1. MoSe2, doped with 10^20.67 cm⁻³ Nb, grown at 1100 °C with anion share 0.7: VASP (PBEsol with hybrid band edges) (remark: an upper limit) log10 of the compensating charge per cm³ 12
2. alpha-PbO in P4/nmm: HSE06+D3 volume 19.1 Å³/atom [experimental value: volume = 19.83 Å³/atom (295 K, diffraction)]
3. cubic BN, doped with 10^17 cm⁻³ Be, grown at 1100 °C with anion share 0.5: our DFT code (r²SCAN) (remark: an upper limit) log10 of the compensating charge per cm³ 12
4. Ge_(1−x)Si_x (x = 15%) doped with 10^19.8 cm⁻³ Ga and grown at 575 °C: our DFT code (r²SCAN) log10 of the holes per cm³ 19.80, supersaturation -0.444 eV
5. Ge3 S1 Sb2 Ti3 in P2<sub>1</sub>/m: r2SCAN formation energy -0.59 eV/atom
6. LiI·H<sub>2</sub>O in Cmcm: r2SCAN formation energy -1.22 eV/atom [experimental value: LiH2IO (Pm-3m): formation enthalpy = -590.5 kJ/mol (powder, 298.15 K, National Bureau of Standards evaluation of thermochemical measurements)]
7. Al8 Cr4 Y1 in I4/mmm: r2SCAN density 4.04 g/cm³, energy above competing phases -4 meV/atom, cohesive energy 3.91 eV/atom, states at Fermi level 0.28 per eV per atom
8. Ba1 Cu2 O2 in I4<sub>1</sub>/amd: r2SCAN calculated least direct gap 1.58 eV
9. Ge1 Pd2 Si1 Th1 in I4mm, (1 0 1) surface plane: r²SCAN+rVV10 surface energy 1.86 J/m2
10. SiO<sub>2</sub> with the ATS framework at 270 K and 2 bar, Xe alone: VASP (PBE-D3) heat of adsorption 26.6 kJ/mol, barrier through the crystal 2.12 RT
11. Li–O complex in GaN: HSE06 momentum matrix elements and transition energies radiative electron capture coefficient 0.327 10⁻¹³ cm³/s
12. Ag1 Eu1 P1 in P6<sub>3</sub>/mmc: r2SCAN magnetic moment 2.33 μB/atom
13. La1 Lu1 Se3 in Cmcm, H at an interstitial site: the study of a defect (r²SCAN+rVV10, against HSE06's band edges) defect's formation energy in mid-gap, under the growth that favours it 1.38 eV
14. PtSiS in P213, (210) surface: r2SCAN surface energy 1.57 J/m2
15. WO<sub>2</sub>Br<sub>2</sub> (tungsten dibromide dioxide) in Pmc2<sub>1</sub>: HSE06 calculated band gap 2.01 eV
16. NaBiO<sub>3</sub> (sodium bismuthate(V)) in R3c: HSE06 formation energy -1.04 eV/atom
17. Au3 Br1 I2 in Cmme: r²SCAN+rVV10 density 8.41 g/cm³, energy above competing phases 7 meV/atom, cohesive energy 2.69 eV/atom
18. K2ZnF4 in Pbam: r2SCAN formation energy -2.81 eV/atom
19. 10^17.5 cm⁻³ Na-doped SnSe from growth at 480 °C and anion share 1: HSE (33% exact exchange) defect energies in mass action (remark: in holes, at the solubility limit) log10 of the doping limit per cm³ 19.56
20. SrCd2Br6 in C2/m, (001) surface: r²SCAN+rVV10 semilocal electron affinity 4.08 eV, semilocal ionisation energy 7.57 eV
21. Br2 Cl1 Cu3 in Imm2: r²SCAN+rVV10 volume 21.0 Å³/atom
22. NaSbF<sub>4</sub> (sodium tetrafluoroantimonate) in P2<sub>1</sub>/c: r²SCAN+rVV10 density 4.17 g/cm³, energy above competing phases 0 meV/atom, cohesive energy 3.96 eV/atom [experimental value: density = 3.85 g/cm³ (calculated from measured unit cell, X-ray cell)]
23. davemaoite (calcium metasilicate) in Pm-3m: evGW0 from r²SCAN least direct gap by evGW0 8.69 eV
24. Ac1 Ca2 Ge4 Mg4 in Immm, (1 1 0) surface plane: r2SCAN work function 2.29 eV
25. Cu2 Pt3 Zn1 in Cmmm: r2SCAN calculated band gap 0.00 eV
26. Si: silicon with 2 C, 1 Ge and 1 H added, and 1 Si removed, in charge state −1, structure 0996c1: our DFT code (PBEsol) energy from the start -0.34 eV
27. K1 Pt2 in P6/mmm: PBE volume 27.6 Å³/atom
28. Cs1 I1 Rb1 in R3m: vdW-DF-cx formation energy -0.98 eV/atom
29. Au1 Ho2 Ni1 Sb2 in P-4m2: PBEsol (remark: 4f moments left out) magnetic moment 0.00 μB/atom
30. LuYO2Br2 in Pmma: r²SCAN+rVV10 hole self-trapping energy 0.25 eV, depth of the self-trapped hole's level 1.35 eV
31. C2 Rh1 Th2 in I4/mmm, (1 1 0) surface plane: r2SCAN work function 3.21 eV
32. Cd/O co-doped GaSe (Cd: 10^17.25 cm⁻³, O: 10^16 cm⁻³, growth temperature: 575 °C, anion share: 1): our DFT code (r²SCAN) (remark: an upper limit) log10 of the compensating charge per cm³ 12